formula; symmetry; functional; bulk modulus [GPa]; observed
monoclinic CuTiTe2; P2_1/m; DFT (r2SCAN); 55; -
hexagonal HfCoGa; P-62m; DFT (r2SCAN); 156; -
Ag2IrO4; C2/m; DFT (r2SCAN); 116; -
Ca2Al2Te2S3; P-3m1; DFT (r2SCAN); 24; -
trigonal KLaAu2Sb2; P-3m1; DFT (r2SCAN); 41; -
orthorhombic InSbO3; Pna2_1; DFT (r2SCAN); 104; -
hexagonal BiZr4Te3; P-6m2; r2SCAN+D4; 98; -
monoclinic U2CoGe2; C2/m; DFT (r2SCAN); 98; -
rhombohedral CdIn4As4S; R3m; DFT (r2SCAN); 57; -
tetragonal La4ThBi5; I4/m; r2SCAN+rVV10; 59; -
monoclinic tristrontium phosphate; C2/c; DFT (r2SCAN); 67; Sr3(PO4)2 (R-3m): bulk modulus = 89.5 GPa (powder, room-temperature synchrotron XRD in multianvil press to 20 GPa)
hexagonal W3MoSe8; P-6m2; r2SCAN+D4; 48; -
Pr2Rh3Si; R-3m; DFT (r2SCAN); 142; -
tetragonal Nb5Te2; I4/mmm; r2SCAN+rVV10; 76; -
tetragonal calcium metagermanate; I4_1/a; DFT (r2SCAN); 129; bulk modulus = 124 GPa (garnet)
orthorhombic Mo2Ir2PtB5; Imm2; DFT (r2SCAN); 295; -
triclinic lithium diarsenate; P-1; DFT (r2SCAN); 52; -
hexagonal PtSn; -; DFT (r2SCAN); 146; -
rhombohedral Eu5Al9; R-3m; DFT (r2SCAN); 53; -
orthorhombic Y3Cu2Ga3; Cmcm; DFT (r2SCAN); 83; -
hexagonal dihafnium selenide; P6_3/mmc; DFT (r2SCAN); 124; -
beta-indium(II) selenide; -; r2SCAN+rVV10; 28; InSe (phase not stated): bulk modulus = 24 GPa
cubic Hf2TcCo; Fm-3m; DFT (r2SCAN); 174; -
tetragonal Zr2Co2In; P4/mbm; DFT (r2SCAN); 122; -